Calculated properties

r2SCAN+rVV10 predicts that a (10-12)-oriented Pd25Ge9 surface (space group P-3, #147) has a WF of 4.81 eV.
DFT-r2SCAN predicts that La3Si6N11 (space group P4bm) has a cell volume per atom of 12.6 Å³ per atom. When it is measured, the volume is 12.59 Å³/atom (293 K, diffraction).
r2SCAN's bands fitted to HSE06's (with spin-orbit coupling) predicts that Mg3HgTe4 (space group R3m, #160) (temperature: 300, bands: hse06, carriers: electrons, doping: 19) has a band-gap energy of the bands employed, from HSE06 with spin-orbit coupling (SOC) of 1.22 eV.
r2SCAN+U gives Cr4O(PO4)2 (space group P21/c) a cell volume per atom of 11.6 Å³ per atom.
DFT-r2SCAN gives Cu5Ge (space group P-62m) a volumetric mass density of 9.00 g/cm3, an E_hull (compound itself excluded from the hull) of 10 meV atom⁻¹, a cohesive energy (E_coh) of 3.88 eV atom⁻¹ and a DOS at E_F of 0.32 per eV per atom.
DFT-HSE06 predicts that CsICl2 (space group R-3m, #166) has a calculated smallest direct band-gap energy E_g,dir of 3.50 eV.
DFT-r2SCAN predicts that Mn3Os13 (space group Amm2) has an E_form of 0.10 eV atom⁻¹.
perturbation theory (r2SCAN) predicts that CuCd2AlS4 (space group I-4, #82) has an ε_∞ used in AMSET of 5.9.
r2SCAN with the gap of HSE06, with independent particles gives Sr3CaTi4O12 (space group C2, #5) a largest principal static electronic refractive index n(0) of 2.22 and a Wemple–DiDomenico oscillator energy of 7.3 eV.
DFT-r2SCAN predicts that Ba3Sn2 (space group P43212) has a lattice contribution to the thermal conductivity at 300 K, maximized over direction (Boltzmann equation, r2SCAN functional) of 0.72 W/(m·K) and a r2SCAN lattice thermal conductivity for 50 nm grains normalized to the bulk value at 300 K of 72.7 %.
DFT-PBEsol predicts that Sr3Al3N5 (space group P-1, #2) (temperature: 300) has a lattice thermal conductivity along the most conductive direction at 300 K from the Boltzmann transport equation with PBEsol of 5.65 W/(m·K), a directionally averaged isotopically pure lattice thermal conductivity κ_lat at 300 K from the Boltzmann transport equation with the PBEsol functional of 4.72 W/(m·K), a PBEsol-BTE ratio of four-phonon to total scattering for heat-transporting modes at T = 300 K of 7.0 %, a PBEsol BTE phonon MFP at 50% thermal conductivity accumulation at 300 K of 83.2 nm, a κ_lat (a axis, 300 K, PBEsol BTE) of 4.86 W/(m·K) and a b-axis lattice thermal conductivity κ_lat at 300 K (PBEsol, phonon BTE) of 4.49 W/(m·K).
HSEsol predicts that Mg3ZnTe4 (space group P-43m, #215) (remark: without LO-TO splitting) has an ω_max(Γ) of 279 cm-1.
strained cells' stresses (r2SCAN+rVV10) predicts that Ca3SbN (space group Pm-3m) has an AMSET input longitudinal modulus of 139 GPa.
DFT-HSE06 predicts that TlFe2Cl6 (space group P-31m) has a calculated smallest direct band-gap energy E_g,dir of 1.43 eV.
r2SCANh gives YIn(BO3)2 (space group R-3, #148) a cell volume per atom of 11.1 Å³ per atom.
DFT-r2SCAN gives Zr12Tl3Sn (space group Im-3m) a volumetric mass density of 8.49 g/cm3, an E_hull (compound itself excluded from the hull) of 17 meV atom⁻¹, a cohesive energy (E_coh) of 5.08 eV atom⁻¹ and a DOS at E_F of 0.64 per eV per atom.
r2SCAN+rVV10 predicts that La3GdO (space group Pm-3m, #221) has a net magnetic moment μ of 0.00 μB per atom.
DFT-PBEsol gives BiGaTeO6 (space group P312) a static ε_r of 23.7.
AMSET (on r2SCAN's bands) predicts that BaCaTe4 (space group P4/nbm, #125) has an electron mobility (μ_e) in the PD of 34.3 cm²/(V s) and a μ_p in the photodiode of 53.5 cm²/(V s).
r2SCAN+rVV10 gives BiSc3S6 (space group P21/m, #11) a modulus of elasticity in shear of 38 GPa and a modulus of elasticity in tension of 99 GPa.
r2SCAN+rVV10 gives a (01-12)-oriented huntite-type YGa3(BO3)4 surface a surface formation energy of 1.69 J/m2.
DFT-HSE06 gives CaBe2As2 (space group P-3m1, #164) a calculated band-gap energy of 1.26 eV.
r2SCAN+rVV10 gives CoAsS (space group P213, #198) a cell volume per atom of 14.2 Å³ per atom. As measured, CoAsS (Pca21) has a volume of 14.49 Å³/atom (diffraction).
r2SCAN, for the best-conducting or the mean polarisation gives Ta2VC3 (space group C2/m) (remark: above a zero of ε1 at 2.12 eV that is too damped to count) an energy of the first plasmon for the polarisation of highest conductivity or averaged over polarisations of 23.68 eV.
r2SCAN+rVV10 predicts that HoNi5B2 (space group Immm, #71) has a cell volume per atom of 10.8 Å³ per atom.
DFT-r2SCAN predicts that Au2AsP2 (space group C2/m, #12) has a volumetric mass density of 8.79 g/cm3, an E_hull (compound itself excluded from the hull) of -29 meV atom⁻¹, a cohesive energy (E_coh) of 3.44 eV atom⁻¹ and a DOS at E_F of 0.01 per eV per atom.
DFT-r2SCAN gives MoBe (space group Cmcm) a calculated band-gap energy of 0.00 eV.
DFT-HSE06 gives alpha-Li3AlH6 a net magnetic moment μ of 0.00 μB per atom.
DFT-r2SCAN gives L21 Ru2VSi (remark: the magnetic order is undecided) a net magnetic moment μ of 0.00 μB per atom.
DFT-r2SCAN predicts that BaMgF4 (space group Cmc21, #36) has a volumetric mass density of 4.54 g/cm3, an E_hull (compound itself excluded from the hull) of 4 meV atom⁻¹ and a cohesive energy (E_coh) of 5.23 eV atom⁻¹. Experimentally, BaMgF4 (Cmc21) has a density of 4.539 g/cm³ (orthorhombic, 293 K, X-ray density).
harmonic phonons in HSE06 (as a correction to r2SCAN's) gives Li2PdO3 (space group C2/m, #12) an average vibrational frequency calculated with the HSE06 hybrid functional of 385 cm-1, a ZPE (HSE06) of 71.6 meV atom⁻¹, a minimum phonon frequency over cell-doubling q-points from HSE06 (negative values denote imaginary frequencies) of 69 cm-1, a highest phonon wavenumber from the HSE06 hybrid functional of 676 cm-1, a one-dimensional root-mean-square displacement of lithium at 0 K (HSE06) of 0.0912 Å and a HSE06 mean force constant of Li of 46.4 N/m.
DFT-r2SCAN predicts that Y3In5 (space group Cmcm, #63) has a defect-free London length λ_L calculated with r2SCAN, including the spin-orbit correction if any of 72 nm, a ξ_clean (r²SCAN, incl. spin-orbit coupling correction, if any) of 4275 nm, a λ⟨ω²⟩ of 60.1 meV² and a logarithmic average phonon frequency ω_log in r2SCAN, including any spin-orbit correction of 10.4 meV.